PuBr3·6H2O (P2/c): calculated and measured properties

### Density
| source | value | notes |
|---|---|---|
| r2SCAN+rVV10 | 3.62 g/cm³ | calculated |
| experiment | 3.47 g/cm³ | 298 K, X-ray |

### Volume
| source | value | notes |
|---|---|---|
| r2SCAN+rVV10 | 12.33 Å³/atom | calculated |
| experiment | 12.68 Å³/atom | 141 K, diffraction |